With r²SCAN+U, we obtain for NaNiGaF6 in P-31c a formation energy of -2.8 eV per atom.
With DD-r²SCANH with spin-orbit coupling, we obtain for ThXeO4F4 in F-43m a calculated band gap of 7.1 eV.
Calculations on Cs2AgMoCl6 in Fm-3m with r²SCAN yield a magnetic moment of 0.0 μB per atom.
With r²SCAN, we obtain for cubic Sr2Si in Fm-3m a formation energy of -0.5 eV per atom. When Sr2Si (Pnma) is measured, the formation enthalpy is -119.1 kJ/mol (powder, 298 K, Knudsen effusion mass spectrometry and weight loss).
With r²SCAN+rVV10, we obtain for K3Sb2Te3 in R3 a volume of 42 Å³ per atom.
With r²SCAN, we obtain for tetragonal BaWO4 a formation energy of -2.9 eV per atom. In the lab, it shows a formation enthalpy of -407.7 kcal/mol, or -2.947 eV/atom (298 K).
Calculations on CaPtAs in I41md with r²SCAN yield a volume of 21 Å³ per atom.
With r²SCAN, we obtain for Tl4Mn3Cl12 in Im-3m a volume of 26 Å³ per atom.